DFT results

Task: estimate the PBEsol result for CGe8Si3 (P3m1).
Answer: DOS within ~0.4 eV of EF 0.123 states/eV per atom

Q: What does HSE06 give for Rh2AuGe (Fm-3m) (on the lattice of Rh2CuGe)?
A: The C44 is 30.43 GPa, the Voigt-Reuss-Hill Poisson ratio ν_VRH is 0.452, the polycrystalline P-wave velocity is 5.367 km/s, the shear sound speed (polycrystalline) is 1.588 km/s and the Debye temperature from elastic wave velocities is 229.3 K.

Task: estimate the HSE06 result for Cd2Hg2SSe3 (P3m1).
Answer: computed smallest direct gap 0.630 eV

Q: What does PET-OMAD-S (machine-learned potential) give for Pt2SiGe2 (R3m, #160)?
A: The lowest zone-center optical phonon frequency (negative if imaginary) is 14.10 cm-1.

Task: estimate the r2SCAN result for PbZr2P (P6_3/mmc, #194).
Answer: V/N 22 Å³/atom

Q: What does PBEsol give for CuRhNb4 (Cmmm, #65)?
A: The 589 nm reflectivity is 60.90 %, the extinction coefficient at 589 nm is 3.933, the real part of the complex refractive index at 193 nm is 1.052 and the extinction coefficient at 193 nm is 2.574.

Experimentally, SnS2 (P-3m1) has a smallest direct gap of 2.88 eV (optical measurement).
Q: What does MVS give for SnS2 (P2_1/c, #14)?
A: The computed smallest direct gap is 3.072 eV.

Task: estimate the r2SCAN result for CoN (F-43m) (+2% biaxial strain in the (110) plane, other dimensions held).
Answer: DOS within ~0.2 eV of EF 0.750 states/eV per atom, Fermi velocity averaged over the Fermi surface 4.835 10⁵ m/s, strain energy 12.81 meV atom⁻¹ and direction-averaged in-plane stress σip (positive for tension) 10.74 GPa

Task: estimate the HSE06 result for tetragonal TiCaO3 (I4/mcm, #140) (remark: doubtful).
Answer: conduction-band effective mass 0.77 m0

Q: What does PBEsol give for Ni5Co7 (Pmm2, #25) (uniaxially strained by +1% along [001])?
A: The V/N is 10 Å³/atom.

Task: estimate the r2SCAN result for Co3Mo2Al (P4/mmm) (on the lattice of Ti3Mo2Al).
Answer: DOS within ~0.2 eV of EF 0.517 states/eV per atom, spin polarization P close to the Fermi level 44.01 %, isotropic shear modulus μ (Hill approximation) 50.27 GPa, modulus of elasticity (Hill average) 117.2 GPa, C11 96.47 GPa and C12 34.40 GPa

Q: What does r2SCAN give for Ga4Cu8Mn2TiHf (I4/mmm, #139)?
A: The computed bandgap energy is 0.0 eV.

Q: What does PET-OMat-S (machine-learned potential) give for V5MnFe4 (P4/mmm)?
A: The lowest zone-center optical phonon frequency (negative if imaginary) is 74.55 cm-1.

Q: What does HSE06 give for TaBaP2 (R-3m, #166)?
A: The Debye temperature from elastic wave velocities is 326.5 K.

Task: estimate the PBEsol result for Co3Zn2Sn (P-3m1).
Answer: V/N 12 Å³/atom

Task: estimate the r2SCAN result for CuSn2Sb3 (Cm) (-1% biaxial strain in the (001) plane).
Answer: cell parameter a 7.659 Å, b lattice parameter 13.29 Å, c 7.781 Å, ρ 5.918 g/cm^3, nearest-neighbor distance averaged over all atoms 2.658 Å and smallest first-neighbour distance of copper 2.513 Å

Task: estimate the PET-OMat-S (machine-learned potential) result for Ga2In3P2As3 (R3m, #160).
Answer: formation energy from the elements -0.2 eV atom⁻¹

Q: What does PBEsol give for Nb3W2Mo3 (Immm) (+2% biaxial strain in the (001) plane)?
A: The V/N is 16 Å³/atom.

Task: estimate the MS2 result for W3GaC2 (P63/mmc).
Answer: DOS within ~0.4 eV of EF 0.605 states/eV per atom

Task: estimate the HSE06 result for Mn4C2PSe (P-6m2, #187) (remark: doubtful).
Answer: C44 52.64 GPa, Voigt-Reuss-Hill Poisson ratio ν_VRH 0.285, polycrystalline P-wave velocity 5.483 km/s, shear sound speed (polycrystalline) 3.006 km/s and Debye temperature from elastic wave velocities 419.4 K

Task: estimate the r2SCAN+rVV10 result for CoNiCl6 (P-31m) (+3% uniaxial strain along [0001], other dimensions held).
Answer: net magnetization 0.1 μB/atom

Q: What does SevenNet-0 (machine-learned potential) give for Pt6MnCr (P4/mmm, #123) ((110) biaxial strain, ε = -2%)?
A: The strain energy is 7.729 meV atom⁻¹ and the direction-averaged in-plane stress σip (positive for tension) is -3.812 GPa.

Task: estimate the PBEsol result for Ca2CoPt3 (C2/m).
Answer: formation energy from the elements -0.7 eV atom⁻¹

Q: What does PBEsol give for Ga4Cu3PdY2 (P-4m2, #115)?
A: The formation energy from the elements is -0.6 eV atom⁻¹.

Q: What does r2SCAN+SOC give for Sc8AsP3Sb4 (I4/mmm, #139)?
A: The computed bandgap energy is 0.0 eV.

Task: estimate the r2SCAN result for Cu3Mg2SbO6 (R-3c, #167) ((10-10) biaxial strain, ε = -0.8%).
Answer: computed smallest direct gap 1.484 eV

Q: What does PBEsol give for V2N (P4_2/mnm, #136)?
A: The DOS within ~0.2 eV of EF is 0.862 states/eV per atom.

Task: estimate the PET-OMat-S (machine-learned potential) result for BaGe2 (P6/mmm, #191).
Answer: formation energy from the elements -0.5 eV atom⁻¹

Q: What does PBEsol give for Sn5Co2Y4 (C2/m, #12) ((010) biaxial strain, ε = +1%)?
A: The DOS within ~0.4 eV of EF is 0.678 states/eV per atom, the strain energy is 2.104 meV atom⁻¹ and the direction-averaged in-plane stress σip (positive for tension) is 1.411 GPa.

Q: What does HSE06 give for Gd4Rb3CsTe8 (R-3m, #166)?
A: The computed bandgap energy is 1.8 eV.

Q: What does HSE06 give for Cd2Hg3Te5 (R3m) (remark: doubtful: differences from other cells or methods may come from unequal k-meshes, smearings or other settings)?
A: The computed bandgap energy is 0.4 eV.

Task: estimate the PBEsol result for SnSrNa2Se4 (I-42m, #121) (remark: without LO-TO splitting).
Answer: highest phonon wavenumber at q = 0 (without LO–TO splitting) 230 cm-1